First-principles data

As measured, unstrained Kr (Fm-3m) has a band gap of 11.6 eV (exciton series limit in absorption and reflection).
Q: What does ωB97X give for Kr [P6_3/mmc] (+2% strain along [1-100], no Poisson relaxation)?
A: The computed minimum vertical band gap is 12.91 eV.

Task: estimate the HSE06+D3 result for C14H8Se2 [P21/c] (at 6 GPa).
Answer: computed minimum vertical band gap 2.844 eV